| Compound | Space group | observed | Functional | Remark | Result |
|---|---|---|---|---|---|
| intermetallic LaCo₃Ni₂ | P6/mmm | - | r2SCAN | the magnetic order is undecided | largest local moment 1.80 μ_B; saturation magnetisation μ_0M_s 0.69 T; absolute spin polarisation at the Fermi level 65 %; energy of the lowest non-ferromagnetic order relative to the ferromagnetic state 1 meV per magnetic atom |
| Nb₃Co₂Rh₄B₆ (niobium cobalt rhodium boride) | P1 | - | r2SCAN | the magnetic order is undecided | largest local moment 0.22 μ_B; saturation magnetisation μ_0M_s 0.01 T; absolute spin polarisation at the Fermi level 9 %; energy of the lowest non-ferromagnetic order relative to the ferromagnetic state 1 meV per magnetic atom |
| Co₃MnO₄ (cobalt manganese oxide) | Cmmm | - | r2SCAN+U | - | largest local moment 4.20 μ_B; saturation magnetisation μ_0M_s 0.00 T; energy of the lowest non-ferromagnetic order relative to the ferromagnetic state -71 meV per magnetic atom |
| intermetallic Sc₅Tl₃ | I4/mcm | - | r2SCAN | - | largest local moment 0.04 μ_B; saturation magnetisation μ_0M_s 0.02 T; absolute spin polarisation at the Fermi level 22 % |
| La₃Si₃H₂ | Cmcm | - | r2SCAN+rVV10 | the magnetic order is undecided | largest local moment 0.21 μ_B; saturation magnetisation μ_0M_s 0.05 T; absolute spin polarisation at the Fermi level 7 %; energy of the lowest non-ferromagnetic order relative to the ferromagnetic state 0.3 meV per magnetic atom |
| L10 NiCo | - | Co0.5Ni0.5 (alloy, fcc, Fm-3m): saturation moment per atom = 1.173 μB (298 K); NiCo (alloy, Fm-3m): ordered moment = 1.8 μB (for Co, neutron diffuse scattering) | r2SCAN | - | largest local moment 2.00 μ_B; saturation magnetisation μ_0M_s 1.41 T; absolute spin polarisation at the Fermi level 57 %; energy of the lowest non-ferromagnetic order relative to the ferromagnetic state 121 meV per magnetic atom |
| IrOsO₄ (iridium osmium oxide) | I4₁md | - | r2SCAN | the magnetic order is undecided | largest local moment 0.35 μ_B; saturation magnetisation μ_0M_s 0.00 T; absolute spin polarisation at the Fermi level 0.0 %; energy of the lowest non-ferromagnetic order relative to the ferromagnetic state -3 meV per magnetic atom |
| LaCoGe | P4/nmm | - | PBEsol | the magnetic order is undecided | largest local moment 0.46 μ_B; saturation magnetisation μ_0M_s 0.07 T; absolute spin polarisation at the Fermi level 26 %; energy of the lowest non-ferromagnetic order relative to the ferromagnetic state 1 meV per magnetic atom |
| intermetallic Ti₂Cu | I4/mcm | - | r2SCAN+rVV10 | - | largest local moment 0.54 μ_B; saturation magnetisation μ_0M_s 0.00 T; absolute spin polarisation at the Fermi level 0.0 %; energy of the lowest non-ferromagnetic order relative to the ferromagnetic state -15 meV per magnetic atom |
| chalcopyrite-type silver iron sulfide | - | - | r2SCAN | - | largest local moment 3.39 μ_B; saturation magnetisation μ_0M_s 0.00 T; energy of the lowest non-ferromagnetic order relative to the ferromagnetic state -484 meV per magnetic atom |
| Eu₂Os₃B₅ (europium osmium boride) | C2 | - | r2SCAN | - | largest local moment 6.61 μ_B; saturation magnetisation μ_0M_s 0.00 T; absolute spin polarisation at the Fermi level 0.0 %; energy of the lowest non-ferromagnetic order relative to the ferromagnetic state -5 meV per magnetic atom |
| CaFeN₂ (calcium iron nitride) | I4̄2d | - | r2SCAN | - | largest local moment 2.40 μ_B; saturation magnetisation μ_0M_s 0.00 T; absolute spin polarisation at the Fermi level 0.0 %; energy of the lowest non-ferromagnetic order relative to the ferromagnetic state -397 meV per magnetic atom |